Calculated properties

LuF₃(0001) slab in No. 165, film 6.8 angstroms in thickness by DFT-PBEsol → computed smallest direct gap 6.828 eV
InAl2Sb3 in P3m1, (11-20) surface, 8.9 Å film by PBE+D3 → computed smallest direct gap 1.183 eV
ordered Mg₀.₅Cd₀.₅Te in No. 122 by HSE06@PBE → computed smallest direct gap 2.336 eV
Ca3BN3 in P4/mmm, (110) surface, 10.0 Å film by HSE06@PBE → computed smallest direct gap 1.739 eV
RbSbF₆(112̄0) slab in No. 148, film 3.9 angstroms in thickness by HSEsol → computed smallest direct gap 7.997 eV
MgZn₂Te₃ in No. 156 by GLLB-SC → computed smallest direct gap 2.286 eV
InGaN2 in Cm, (010) surface, 5.0 Å film by SCAN → computed smallest direct gap 0.857 eV [lab value: In0.5Ga0.5N (alloy, wurtzite, P63mc): band gap = 1.75 eV (film, 295 K, optical absorption)]
3R-WS2 in R3m, sheet, 1 layer by HSE06@PBE → computed smallest direct gap 2.351 eV [lab value: bulk WS2 (3R, R3m): smallest direct gap = 2.06 eV (77 K, A exciton transition energy, exciton binding not added)]
Ga₃PAs₂ in No. 186 by HSE06@PBE → computed smallest direct gap 1.500 eV
tetragonal SrTiO3 in I4/mcm, (100) surface, 11.1 Å film by DFT-PBE → computed smallest direct gap 2.508 eV [lab value: bulk SrTiO3 (perovskite, I4/mcm): band gap = 3.26 eV (single crystal, 3 K, optical absorption)]
CsICl2 in R-3m by DFT-PBEsol → computed smallest direct gap 2.429 eV
rock salt AgCl(001) slab, film 5.4 angstroms in thickness by DFT (r2SCAN) → computed smallest direct gap 2.723 eV [lab value: bulk AgCl (Fm-3m): smallest direct gap = 5.15 eV]
InSb₃Se₂Te₄ in No. 6 by r2SCAN+D4 (remark: doubtful: the gap is so narrow that the bands may be crossed or inverted) → computed smallest direct gap 0.629 eV
chalcopyrite CdSnAs2 in I-42d, (110) surface, 6.5 Å film by PBEsol+D3(BJ) → computed smallest direct gap 0.611 eV [lab value: bulk CdSnAs2 (chalcopyrite, I-42d): band gap = 0.26 eV (298 K)]
NaAgClBr in No. 160 by DFT-PBE → computed smallest direct gap 2.364 eV
3C-SiC in F-43m, (110) surface, 9.2 Å film, hydrogen-capped by DFT-PBEsol → computed smallest direct gap 1.911 eV [lab value: bulk SiC (3C, F-43m): smallest direct gap = 5.8 eV (X5v-X1c critical point transition, assigned with band calculation, reflectivity)]
K₂PdAs₂ in No. 63 by DFT (r2SCAN) → computed smallest direct gap 0.933 eV
ferroelectric LiTaO3 in R3c by DFT (r2SCAN) → computed smallest direct gap 4.171 eV [lab value: smallest direct gap = 4.9 eV (298 K)]
NbMoReS6 in Cm, sheet, 1 layer by PBE0 → computed smallest direct gap 2.462 eV
TlInP₂(112̄0) slab in No. 160, film 10.7 angstroms in thickness by r2SCAN0 → computed smallest direct gap 1.804 eV
ordered Cd₀.₅Zn₀.₅Se(112̄0) slab in No. 160, film 6.1 angstroms in thickness by HSE06@PBE → computed smallest direct gap 2.612 eV [lab value: bulk Cd0.5Zn0.5Se (alloy, F-43m): band gap = 2.1 eV (experimental value quoted from Adachi's 2009 compilation)]
ordered In₀.₅Ga₀.₅As, (100) thin film, film thickness ca. 12 Å, Miller–Bravais indices {11-20} in the hexagonal parent, Sb substitution at the outermost As positions by PBEsol+D3(BJ) → computed smallest direct gap 0.914 eV
GaBN₂(112̄0) slab in No. 156, film 7.2 angstroms in thickness by DFT (r2SCAN) → computed smallest direct gap 2.408 eV
brookite TiO₂(010) slab, film 9.3 angstroms in thickness by DFT (LDA) → computed smallest direct gap 2.440 eV [lab value: bulk TiO2 (brookite, Pbca): band gap = 3.2 eV (direct)]